Calculated properties

1. LuGa2AlSe6 in R3: optB88-vdW electron effective mass m* 0.08 m₀
2. MoW3S6Se2 in #44: GFN1-xTB (tight binding) (remark: without LO-TO splitting) top zone-centre optical mode 429 cm-1
3. ZrO2 in P42/nmc: RPBE calculated minimum vertical band gap 4.162 eV [measured: ZrO2 (tetragonal, P42/nmc): smallest direct gap = 5.87 eV (film, nanostructure, 5 nm layers in Al2O3 nanolaminate, Al2O3 absorption subtracted, optical transmission and reflection)]
4. NbHfSr2O6 in #123: PBEsol unit-cell edge length a 4.056 Å, unit-cell edge length c 8.123 Å, mass per unit volume 6.742 g/cc, average distance from each atom to its closest neighbor 2.187 Å
5. VHfO4 in #65, ε_biax = -1.5% in the (001) plane: PBEsol magnetic moment 0.17 μB per atom
6. InV2O4 in #227, lattice parameters set to V2AlO4 values: PBEsol magnetic moment 0.37 μB per atom
7. Ta3W3N4 in P4mm: MACE-MPA-0 (machine-learned potential) B0 296 GPa
8. 1T-PtSe2 in P-3m1, +1.5% shear strain between [1-100] and [0001]: rVV10 density of states N(E) averaged over approximately EF ± 0.2 eV 0.236 states/eV per atom, strain-induced change in total energy 0.438 meV atom⁻¹, σ_shear 0.418 GPa
9. MgZn3O4 in Amm2, -3.6% biaxial strain in the (010) plane, other dimensions held: SCAN reciprocal of the direction-averaged inverse hole effective mass 0.736 m₀
10. Cu7NiO8 in R-3m: PBE+U unit-cell edge length a 5.980 Å, unit-cell edge length c 15.51 Å
11. IrCuAl4 in P4/mmm: PW91 (remark: doubtful: it includes the strain energy of another functional's geometry) E_form -0.37 eV per atom
12. WVS2Se2, nanosheet, lattice parameters set to NbWS2Se2 values: r²SCAN electron work function 5.69 eV
13. V3Ti2HfN6 in #12, uniaxial strain ∥ [001]: +2%: PBEsol atomic volume 9.4 A^3/atom
14. Cu3AsSe4 in #121, at 3 gigapascals: LDA relative volume change -3.422 %
15. Sn2Si5C2Ge5 in #160: r²SCAN density of states N(E) averaged over approximately EF ± 0.4 eV 0.093 states/eV per atom
16. MgO2 in #166, [1-100]–[0001] shear strain: +1.8%: PET-OMAD-S (machine-learned potential) strain-induced change in total energy 0.651 meV atom⁻¹, σ_shear 1.094 GPa
17. Hf2CdMgO6 in #146: SevenNet-l3i5+D3(BJ) (machine-learned potential) atomic volume 12.3 A^3/atom
18. cubic TiCaO3: PBEsol electron effective mass m* 0.53 m₀
19. Co6MoW in #187: PBEsol E_form -0.12 eV per atom
20. SiSn in P63/mmc: revTPSS (remark: doubtful: it includes the strain energy of another functional's geometry) ΔE relative to P-3m1 56.51 meV atom⁻¹
21. cubic Ag2O, [001]–[110] shear strain: +2.4%: MACE-MPA-0+D3(BJ) (machine-learned potential) softest optical mode frequency at q = 0 (negative if unstable) 26.91 cm-1
22. Ni3Co2Tb in #65, ε_biax = -1% in the (100) plane: PET-OMat-S (machine-learned potential) strain-induced change in total energy 2.051 meV atom⁻¹, average in-plane stress (tensile positive) -2.465 GPa
23. cubic perovskite ZrBaO3, initially P4mm: r²SCAN (remark: without LO-TO splitting) top zone-centre optical mode 494 cm-1 [measured: highest zone-centre phonon = 516 cm⁻¹ (cubic perovskite, single crystal, infrared reflectivity with Kramers-Kronig analysis)]
24. open-framework Si (Si24): Tersoff (force field) (remark: without LO-TO splitting) top zone-centre optical mode 558 cm-1 [measured: Si (diamond cubic, Fd-3m): highest zone-centre phonon = 520 cm⁻¹ (single crystal, micro-Raman)]
25. C15 YIr2 in Fd-3m, -0.5% biaxial strain in the (001) plane: PBEsol mass per unit volume 15.02 g/cc, average distance from each atom to its closest neighbor 2.789 Å, shortest Y–neighbor distance in the first coordination shell 3.094 Å, longest Y bond length in the first coordination shell 3.240 Å, strain perpendicular to the (001) plane 0.531 %
26. ZnAg3 in #221: WC B0 119 GPa
27. CdCaS2O8 in #38, +2.4% [100] uniaxial strain, lateral dimensions fixed: PBEsol strain-induced change in total energy 2.799 meV atom⁻¹, longitudinal stress in uniaxial tension (+) or compression (−) 3.384 GPa
28. BaSrHfTiO6 in P4/nmm, -2.25% biaxial strain in the (001) plane: CHGNet 0.3.0 (machine-learned potential) strain-induced change in total energy 14.54 meV atom⁻¹, average in-plane stress (tensile positive) -7.952 GPa
29. NiCoK2F6 in #123, ε_biax = -0.5% in the (001) plane: MACE-MPA-0 (machine-learned potential) strain-induced change in total energy 0.260 meV atom⁻¹, average in-plane stress (tensile positive) -0.620 GPa
30. NbTaO5 in #8: HSE06@PBE calculated energy gap 4.68 eV
31. TaAlCSi in #160: PET-OMAD-S (machine-learned potential) elastic constant C44 77.41 GPa, Poisson's ratio (Voigt–Reuss–Hill average) 0.283, aggregate compressional wave velocity VP 5.921 km/s, polycrystalline transverse sound velocity 3.255 km/s, Debye temperature (elastic) 459.3 K
32. Ti2PbSrO6 in #107: PBEsol (remark: doubtful) electron effective mass m* 0.64 m₀